PBE+D3(BJ) gives W2S3Te (Pmc2_1) (remark: without LO-TO splitting) an ω_max(Γ) of 412 cm⁻¹. Stillinger-Weber (force field) gives tiemannite (HgSe) ((001) biaxial strain, ε = +1.5%) (remark: without LO-TO splitting) an ω_max(Γ) of 215 cm⁻¹. As measured, unstrained HgSe (F-43m) has a highest zone-centre phonon of 133 cm⁻¹ (90 K, Raman scattering). DFT-LDA predicts that WPI (P-6m2) (remark: without LO-TO splitting) has an ω_max(Γ) of 344 cm⁻¹. GGA-PBEsol predicts that Nb2O5 (Pbam) (-0.5% [010] uniaxial strain) (remark: without LO-TO splitting) has an ω_max(Γ) of 985 cm⁻¹. As measured, unstrained Nb2O5 (H, P2/m) has a highest zone-centre phonon of 995 cm⁻¹ (298 K).